First-principles data

YPdGe (Pnma, no. 62) / r²SCAN / volume per atom 19 Å³/atom
SnS6 (P-1, no. 2) / r2SCAN+rVV10 / volume per atom 27 Å³/atom
FePdPt (C2/m, no. 12) / r²SCAN / volume per atom 14 Å³/atom
high-temperature tetragonal La2NiO4 / r²SCAN / volume per atom 13 Å³/atom; vs measured: volume 13.61 Å³/atom (diffraction)
ZrMnSi (Pnma, no. 62) / GGA-PBEsol / volume per atom 15 Å³/atom
LiY2VN4 (C2, no. 5), treated as non-magnetic / r²SCAN / volume per atom 13 Å³/atom
Zr3Cu5 (P4/mmm, no. 123) / r²SCAN / volume per atom 16 Å³/atom
Sr4SnO5 (Cm, no. 8) / r²SCAN / volume per atom 17 Å³/atom
Bi2Fe2O5(OH)2 (Cc) / r2SCANh / volume per atom 12 Å³/atom
AlSeF7 (Cc, no. 9) / r²SCAN / volume per atom 14 Å³/atom
Zn3NiS5 (P2_1, no. 4) / r2SCAN+rVV10 / volume per atom 18 Å³/atom
LaPd2VO6 (Pnma, no. 62) / r²SCAN / volume per atom 14 Å³/atom
La3Co2C3 (P21/c) / r²SCAN / volume per atom 18 Å³/atom
NiH6C4O6 (P2_1/c, no. 14) / r2SCAN+U+rVV10 / volume per atom 9 Å³/atom; vs measured: volume 9.56 Å³/atom (298 K, diffraction)
In3Al5As8 (Pm, no. 6) / HSE / volume per atom 25 Å³/atom
K2TlBi2F10 (P4/m, no. 83) / r²SCAN / volume per atom 16 Å³/atom